DFT results

DFT (r2SCAN) run on In2Al2As3Sb in Pmm2, P substituting for As (site 3 of 3), 1 in 12 finished: lattice parameter a = 4.225 Å, cell parameter along the b axis = 4.246 Å, cell parameter along the c axis = 11.99 Å, doped-site bond distance d_avg, averaged over the 4 nearest neighbours = 2.504 Å, relative change in volume per atom = -0.653 %
DFT (r2SCAN) run on Ti₂Co in #227 finished: lattice parameter a = 11.16 Å; vs measured: a = 11.3 Å (cubic)
DFT (r2SCAN) run on PtCoO₂ delafossite, Mg_Co defect, 1/7 substitution finished: lattice parameter a = 2.825 Å, cell parameter along the c axis = 17.90 Å, doped-site bond distance d_avg, averaged over the 6 nearest neighbours = 1.976 Å, relative change in volume per atom = 0.816 %
DFT (PBEsol) run on Sc2FePt, (110) film, about 11 Å thick finished: lattice parameter a = 4.496 Å, cell parameter along the b axis = 6.237 Å, ⟨dNN⟩ = 2.686 Å, thickness t measured between outermost atomic centres = 9.081 Å
DFT (PBEsol) run on MnAuZn6 in P4/mmm, Ag substituting for Zn (next to 4 Mn and 8 Zn), 4.17% Ag finished: lattice parameter a = 3.937 Å, cell parameter along the c axis = 7.247 Å, doped-site bond distance d_avg, averaged over the 12 nearest neighbours = 2.715 Å, relative change in volume per atom = 0.933 %
DFT (r2SCAN) run on Ca₂AgCu₄Ga₃ in #21 finished: lattice parameter a = 5.840 Å, cell parameter along the b axis = 5.854 Å, cell parameter along the c axis = 10.42 Å
DFT (r2SCAN) run on L12 PdCu₃ in #221, Y_Pd defect, 1/8 substitution finished: lattice parameter a = 3.710 Å, doped-site bond distance d_avg, averaged over the 12 nearest neighbours = 2.718 Å, relative change in volume per atom = 3.150 %
DFT (r2SCAN) run on LiFePb2O6 in R3 finished: lattice parameter a = 5.358 Å, cell parameter along the c axis = 13.83 Å
DFT (r2SCAN) run on Cd₂Sn₂PSb₃ in #5 finished: lattice parameter a = 14.03 Å, cell parameter along the b axis = 6.445 Å, cell parameter along the c axis = 6.380 Å
DFT (PBEsol) run on GdPt2Si2 in P4/nmm, Co substituting for Pt (5-fold site), 25% Co finished: lattice parameter a = 4.060 Å, cell parameter along the c axis = 9.823 Å, doped-site bond distance d_avg, averaged over the 5 nearest neighbours = 2.267 Å, relative change in volume per atom = -4.976 %
DFT (PBEsol) run on Li5ReN4 in Pmmn finished: lattice parameter a = 6.592 Å, cell parameter along the b axis = 6.682 Å, cell parameter along the c axis = 4.866 Å, calculated density = 4.291 g/cm³, ⟨dNN⟩ = 1.937 Å, smallest interatomic separation = 1.827 Å; vs measured: a = 6.726, b = 6.632, c = 4.896 Å (293 K, powder X-ray diffraction, on the paper's own axes)
DFT (PBEsol) run on Rb3SbF6 in R3 finished: lattice parameter a = 6.787 Å, cell parameter along the c axis = 15.69 Å
DFT (r2SCAN) run on CaScAuSe3 in P21/m, K substituting for Ca, 1 in 4 finished: lattice parameter a = 8.119 Å, cell parameter along the b axis = 3.969 Å, cell parameter along the c axis = 9.244 Å, doped-site bond distance d_avg, averaged over the 7 nearest neighbours = 3.212 Å, relative change in volume per atom = 5.721 %
DFT (r2SCAN) run on Nb3WCN3 in P3m1 finished: lattice parameter a = 2.943 Å, cell parameter along the c axis = 11.49 Å, calculated density = 9.950 g/cm³, ⟨dNN⟩ = 2.204 Å, smallest interatomic separation = 2.160 Å
DFT (PBEsol) run on InSbTe2, sheet finished: lattice parameter a = 4.417 Å, cell parameter along the b axis = 4.430 Å, thickness t measured between outermost atomic centres = 9.263 Å
DFT (r2SCAN) run on CrFe₂GaC in #123 finished: lattice parameter a = 3.796 Å, cell parameter along the c axis = 3.977 Å
DFT (PBEsol) run on Au₂SnBi, (001) slab, film thickness ca. 8 Å, Miller–Bravais indices {10-10} in the underlying hexagonal lattice finished: lattice parameter a = 4.376 Å, cell parameter along the b axis = 5.540 Å, ⟨dNN⟩ = 2.798 Å, thickness t measured between outermost atomic centres = 6.258 Å
DFT (r2SCAN) run on MgPbSnSe₃ in #156, Ga_Sn defect, 1/4 substitution finished: lattice parameter a = 4.120 Å, cell parameter along the c axis = 10.34 Å, doped-site bond distance d_avg, averaged over the 6 nearest neighbours = 2.933 Å, relative change in volume per atom = -2.086 %
DFT (r2SCAN) run on cubic TiS2 in Fd-3m, Si substituting for Ti, 1 in 16 finished: lattice parameter a = 9.796 Å, doped-site bond distance d_avg, averaged over the 6 nearest neighbours = 2.314 Å, relative change in volume per atom = -0.431 %
DFT (r2SCAN) run on BaAlGe in #194 finished: lattice parameter a = 4.350 Å, cell parameter along the c axis = 20.83 Å
DFT (r2SCAN) run on Sr₂Mg₂SiGe in #99, Pb_Mg defect, 1/8 substitution finished: lattice parameter a = 4.578 Å, cell parameter along the c axis = 7.593 Å, doped-site bond distance d_avg, averaged over the 4 nearest neighbours = 2.958 Å, relative change in volume per atom = 2.045 %
DFT (r2SCAN) run on LaZn₅Ga₇ in #5 finished: lattice parameter a = 10.58 Å, cell parameter along the b axis = 8.980 Å, cell parameter along the c axis = 5.617 Å
DFT (r2SCAN) run on Sr₂Zn₂GeSn in #187, Si_Ge defect, 1/4 substitution finished: lattice parameter a = 4.471 Å, cell parameter along the c axis = 9.126 Å, doped-site bond distance d_avg, averaged over the 3 nearest neighbours = 2.545 Å, relative change in volume per atom = -0.280 %
DFT (r2SCAN) run on Ta3WCr8 in P3m1, Mn substituting for Cr (site 2 of 4), 1 in 24 finished: lattice parameter a = 4.841 Å, cell parameter along the c axis = 7.950 Å, doped-site bond distance d_avg, averaged over the 6 nearest neighbours = 2.430 Å, relative change in volume per atom = -0.281 %
DFT (r2SCAN) run on Hf₆In₅Sb in #65, Zn_In defect (site 2 of 3), 1/15 substitution finished: lattice parameter a = 4.378 Å, cell parameter along the b axis = 13.34 Å, cell parameter along the c axis = 8.741 Å, doped-site bond distance d_avg, averaged over the 12 nearest neighbours = 3.069 Å, relative change in volume per atom = -0.870 %
DFT (r2SCAN) run on BSe, sheet finished: lattice parameter a = 3.261 Å, thickness t measured between outermost atomic centres = 3.523 Å
DFT (r2SCAN) run on CoPdO3 in R-3 finished: lattice parameter a = 4.958 Å, cell parameter along the c axis = 13.88 Å
DFT (r2SCAN) run on Al₇PAs₆ in #8, Si_As defect (site 6 of 6), 1/18 substitution finished: lattice parameter a = 13.26 Å, cell parameter along the b axis = 3.986 Å, cell parameter along the c axis = 12.02 Å, doped-site bond distance d_avg, averaged over the 4 nearest neighbours = 2.431 Å, relative change in volume per atom = 0.204 %
DFT (PBEsol) run on NpS in #225 finished: lattice parameter a = 5.414 Å; vs measured: a = 5.532 Å (NaCl type)
DFT (PBEsol) run on Cr₂AgS₄ in #141 finished: lattice parameter a = 7.057 Å, cell parameter along the c axis = 9.966 Å
DFT (r2SCAN) run on δ-Pd2Al3 in P-3m1 (remark: doubtful: the k-mesh, or the interpolation on it, may be too coarse) finished: lattice parameter a = 4.227 Å, cell parameter along the c axis = 5.139 Å; vs measured: a = 4.22, c = 5.15 Å (Ni2Al3 type (D5_13), hexagonal, X-ray diffraction)
hybrid DFT (HSE06) run on MgTa2O6 in P42/mnm, Ge substituting for Mg, 1 in 4 finished: lattice parameter a = 4.749 Å, cell parameter along the c axis = 9.276 Å, doped-site bond distance d_avg, averaged over the 6 nearest neighbours = 2.209 Å, relative change in volume per atom = 2.109 %